* ScRh6C2S2 (Pm), +3% biaxial strain in the (100) plane: PW91 density of electronic states g(E) within roughly 0.4 eV on either side of the Fermi level 0.542 states/eV per atom
* NbVMn (Imma, No. 74): DFT-r2SCAN (remark: doubtful) density of electronic states g(E) within roughly 0.2 eV on either side of the Fermi level 0.725 states/eV per atom, spin polarisation near the Fermi level 34.90 %, maximum spin magnetic moment on a single atom 2.123 μ_B
* WMoSe4, free-standing 2D crystal: rSCAN electron affinity 3.78 eV
* NaLiGe2 (C2, No. 5): PET-OMAD-S (machine-learned potential) K_0 32 GPa
* WPt (P4/mmm, No. 123): EAM (force field) cell volume per atom 16.6 Å3/atom
* HfTa5Ti4Si6 (Amm2): DFT-PBE cell volume per atom 15.8 Å3/atom
* B1 tin monocarbide: DFT-PBEsol cell volume per atom 13.3 Å3/atom
* TiNbO4 (P-4m2, No. 115): DFT-PBEsol net magnetic moment μ 0.15 μ_B/atom
* TiHf2NbO8 (Cmm2, No. 35): DFT-PBEsol net magnetic moment μ 0.08 μ_B/atom
* TiPtPd2Si4 (Pm, No. 6): DFT-PBEsol ΔH_f -0.58 eV atom⁻¹
* Cr3WMo2N6 (Cm, No. 8), -3% uniaxial strain along [010]: DFT-PBEsol density of electronic states g(E) within roughly 0.4 eV on either side of the Fermi level 0.636 states/eV per atom, strain energy 14.30 meV/atom, uniaxial stress (tension positive) -17.17 GPa
* Tl2VCS (P-6m2, No. 187), spins alternating (10-10) planes: DFT (LDA) cell volume per atom 18.7 Å3/atom
* Ruddlesden-Popper distrontium stannate (I4/mmm, No. 139), +2% biaxial strain in the (100) plane: PBE+D3 electron effective mass 0.35 mₑ
* Na2ScTe2F (Cmmm, No. 65): DFT-PBE ΔH_f -1.53 eV atom⁻¹
* Bi2FeAlO6 (Pmm2, No. 25), +2% biaxial strain in the (001) plane: DFT-HSE06 (remark: not the ground state) net magnetic moment μ 0.50 μ_B/atom
* AgGaSTe (R3m, No. 160): PET-MAD-S 1.6+D3(BJ) (machine-learned potential) C44 8.15 GPa
* P2OTe2 (P4/nmm, No. 129): PBE+D3(BJ) cell volume per atom 19.6 Å3/atom
* ZnCdCl4, free-standing 2D crystal: DFT-PBE electron affinity 3.58 eV
* hcp Sc (P63/mmc): DFT-PBEsol cell volume per atom 23.6 Å3/atom; vs expt.: volume 25.00 Å³/atom (diffraction)
* Ti3SiO8 (C2/m, No. 12), on the lattice of Ge3SiO8: DFT-PBE hole effective mass (harmonic mean over directions) 2.099 mₑ
* YInN2 (R-3m, No. 166): PET-OMAD-S (machine-learned potential) ΔH_f -0.88 eV atom⁻¹
* K2Te (Fm-3m): DFT (LDA) cell length a 7.897 Å, density 2.775 g/cc, average nearest-neighbor distance 3.420 Å, minimum first-shell distance around K 3.420 Å, maximum distance from K to its first-shell neighbors 3.420 Å; vs expt.: a = 8.15 Å (fluorite, X-ray diffraction), density 2.51 g/cm³ (fluorite, X-ray)
* CrTiCN (Pmmm), +1.5% shear strain between [010] and [001]: DFT (LDA) net magnetic moment μ 0.00 μ_B/atom
* zinc blende copper monochloride (F-43m, No. 216): DFT (LDA) electron effective mass 0.17 mₑ; vs expt.: electron mass 0.43 m_e
* Ir2Cu (P4/mmm, No. 123): PET-OMat-S (machine-learned potential) C44 147.6 GPa
* lutetium orthotantalate (LuTaO4) (P2/c, No. 13): DFT-PBE density 9.239 g/cc, average nearest-neighbor distance 1.983 Å, cell length a 5.006 Å, cell length b 5.755 Å, c 5.248 Å, β angle of the conventional unit cell 93.29 degrees; vs expt.: a = 5.237, b = 5.424, c = 5.058 Å (M'-type fergusonite, P2/a, ceramic, P2/a setting, powder XRD, on the paper's own axes); LuTaO4 (phase not stated): density 9.75 g/cm³
* Hf3Si3N8 (C2, No. 5): HSE06@PBE computed energy gap 3.06 eV
* Al4Se3S (P3m1, No. 156): DFT (LDA) hole effective mass (harmonic mean over directions) 0.425 mₑ, G_H 18.69 GPa, Young's modulus (Voigt–Reuss–Hill average) 46.98 GPa, C11 103.2 GPa, C12 26.88 GPa
* CaPd2P2 (I4/mmm, No. 139): PET-OMat-S (machine-learned potential) min. optical phonon freq. at Γ (imag. as negative) 60.39 cm-1
* In3GaSe4 (P3m1, No. 156), +2% biaxial strain in the (0001) plane, other dimensions held: r2SCAN+D4 hole effective mass (harmonic mean over directions) 0.161 mₑ
* Ca2CuSbO4 (P4/mmm, No. 123): MACE-MPA-0 (machine-learned potential) K_0 92 GPa
* InGa3Te4 (P3m1, No. 156), +3% biaxial strain in the (0001) plane: PBE+D3(BJ) cell length a 4.253 Å, c 16.61 Å, density 5.326 g/cc, average nearest-neighbor distance 2.651 Å, minimum first-shell distance around In 2.624 Å, maximum distance from In to its first-shell neighbors 2.844 Å